First-principles data

We ran HISS on Mg<sub>4</sub>PdPt<sub>2</sub> (space group R-3m, no. 166) and found that its bulk modulus B is 92 GPa. When Rh4Fe (space group R-3m) is calculated with DFT (PBEsol), the bulk modulus B is 264 GPa. When potassium ytterbium diselenide (space group P6<sub>3</sub>/mmc, no. 194) is calculated with PET-OMat-S (machine-learned potential), the bulk modulus B is 37 GPa. We ran DFT (PBEsol) on Cd<sub>3</sub>SeTe<sub>2</sub> (space group P-3m1, no. 164) and found that its bulk modulus B is 61 GPa. When Ca<sub>4</sub>HgPb<sub>2</sub> (space group R-3m, no. 166) is calculated with SevenNet-l3i5 (machine-learned potential), the bulk modulus B is 30 GPa. We ran DFT (PBEsol) on Y<sub>3</sub>PdNiCuSi<sub>3</sub> (space group P-6, no. 174) and found that its bulk modulus B is 117 GPa. We ran PET-OMat-S (machine-learned potential) on Sc<sub>4</sub>Si<sub>2</sub>N (space group I4/mmm, no. 139) and found that its bulk modulus B is 98 GPa. When LiNaSO<sub>4</sub> (space group I-4, no. 82) is calculated with DFT (PBEsol), the bulk modulus B is 39 GPa. When K<sub>2</sub>CuCoH<sub>6</sub> (space group P-3m1, no. 164) is calculated with DFT (r2SCAN), the bulk modulus B is 31 GPa. We ran LC-ωPBE on scandium oxide (space group P6<sub>3</sub>/mmc, no. 194) (at the lattice parameters of Ga<sub>2</sub>O<sub>3</sub>) and found that its bulk modulus B is 376 GPa. When unstrained Sc2O3 (Ia-3) is measured, the bulk modulus is 189 GPa (powder, equation of state). We ran MACE-MPA-0 (machine-learned potential) on Ca<sub>2</sub>MgO<sub>3</sub> (space group Immm, no. 71) and found that its bulk modulus B is 111 GPa. We ran PET-OMat-S (machine-learned potential) on Rh2Co2PtAl5 (space group C2/m) and found that its bulk modulus B is 179 GPa. We ran DFT (r2SCAN) on Ga<sub>6</sub>NP<sub>4</sub>As (space group P3m1, no. 156) and found that its bulk modulus B is 91 GPa. When ordered NbW<sub>0.5</sub>Mo<sub>0.5</sub> (space group Fm-3m, no. 225) is calculated with BLYP, the bulk modulus B is 210 GPa. We ran DFT (PBEsol) on FeAg<sub>12</sub>In<sub>3</sub> (space group P4/mmm, no. 123) and found that its bulk modulus B is 110 GPa. When Ti<sub>2</sub>Mn<sub>2</sub>Ni<sub>2</sub>GaAl (space group P-4m2, no. 115) is calculated with DFT (r2SCAN), the bulk modulus B is 189 GPa. When RbBrF<sub>2</sub> (space group R-3m, no. 166) (at the lattice parameters of CsBrF<sub>2</sub>) is calculated with DFT (PBEsol), the bulk modulus B is 6 GPa. We ran DFT (PBEsol) on HgMg<sub>3</sub>S<sub>3</sub>Te (space group R3m, no. 160) (at the lattice parameters of HgCd<sub>3</sub>S<sub>3</sub>Te) and found that its bulk modulus B is 39 GPa. We ran PET-OMAD-S (machine-learned potential) on ordered Mg<sub>0.75</sub>Hg<sub>0.25</sub>S (space group P-43m, no. 215) and found that its bulk modulus B is 57 GPa. When LaRu<sub>2</sub>Ga (space group Cmcm, no. 63) is calculated with PET-MAD-S 1.6 (machine-learned potential) (remark: doubtful: it relaxed to a cell whose proportions differ from the given one's by over 8%), the bulk modulus B is 113 GPa. When Fe<sub>2</sub>Co<sub>5</sub>Ni (space group I4/mmm, no. 139) is calculated with PET-OMat-S (machine-learned potential), the bulk modulus B is 177 GPa. We ran SevenNet-l3i5 (machine-learned potential) on Ta<sub>2</sub>Zn<sub>2</sub>C (space group R-3m, no. 166) (at the lattice parameters of Ta<sub>2</sub>Au<sub>2</sub>C) and found that its bulk modulus B is 85 GPa. When TiMnCoGa (space group F-43m, no. 216) is calculated with MACE-MPA-0 (machine-learned potential), the bulk modulus B is 146 GPa. When Ba4SrO5 (space group I4/m) is calculated with DFT (PBEsol), the bulk modulus B is 79 GPa.